Calculated properties

L11 CoPt [R-3m, rhombohedral]; r2SCAN; atomic volume 13.4 Å³/atom; vs expt.: CoPt (P4/mmm): volume = 13.34 Å³/atom (diffraction)
AlTiAsO6 [P42nm, tetragonal]; HSE06; atomic volume 9.4 Å³/atom
tetragonal silicon disulfide [I-42d, tetragonal]; r2SCAN+rVV10; atomic volume 21.7 Å³/atom; vs expt.: volume = 21.34 Å³/atom (diffraction)
calcium magnesium metasilicate diopside; r2SCAN+rVV10; atomic volume 10.9 Å³/atom; vs expt.: volume = 10.98 Å³/atom (diffraction)
RhPSe [P213, cubic]; r2SCAN+rVV10; atomic volume 16.3 Å³/atom
InNHCl [P21/c]; HSE06+D3; atomic volume 15.4 Å³/atom
TiNb7N12 [Pm]; r2SCAN; atomic volume 9.9 Å³/atom
Be(HCO3)2 (beryllium bicarbonate) [C2/c, monoclinic]; r2SCAN+rVV10; atomic volume 9.1 Å³/atom
K3Th4Ir10Si10 [I4/mmm, tetragonal]; r2SCAN+rVV10; atomic volume 21.5 Å³/atom
ZnBe3O4 [I-42m, tetragonal]; r2SCAN; atomic volume 8.0 Å³/atom
La4C [Pm-3m, cubic], nonmagnetic calculation; r2SCAN; atomic volume 30.8 Å³/atom
Cu2SiSe2S [Cmc21, orthorhombic]; r2SCAN+rVV10; atomic volume 19.2 Å³/atom
KLaMg3Sb4O15 [P-3, trigonal]; r2SCAN; atomic volume 13.1 Å³/atom
Y10O9(O2)6 [P1, triclinic]; r2SCAN+rVV10; atomic volume 12.6 Å³/atom
Ba3BiI3 [I4132]; r2SCAN+rVV10; atomic volume 49.6 Å³/atom
VNi3 [Pmmn, orthorhombic]; r2SCAN; atomic volume 10.9 Å³/atom; vs expt.: VNi3 (I4/mmm): volume = 11.14 Å³/atom (diffraction)